{"compound": "Al3 N7 Sc4", "space_group": "Immm", "method": "MACE-MPA-0 (machine-learned potential)", "mean atomic volume [A^3/atom]": 10.3}
{"compound": "Ge1 Hf1 O4", "space_group": "P-4m2", "method": "BLYP", "mean atomic volume [A^3/atom]": 11.5, "expt.": "Ge1 Hf1 O4 (I41/a): volume = 10.34 Å³/atom (diffraction)"}
{"compound": "Ca2 Co1 Lu1 O5", "space_group": "Ima2", "method": "PBE+U", "mean atomic volume [A^3/atom]": 13.9}
{"compound": "rock salt SnP", "space_group": "Fm-3m", "method": "PBE+D3(BJ)", "mean atomic volume [A^3/atom]": 20.9}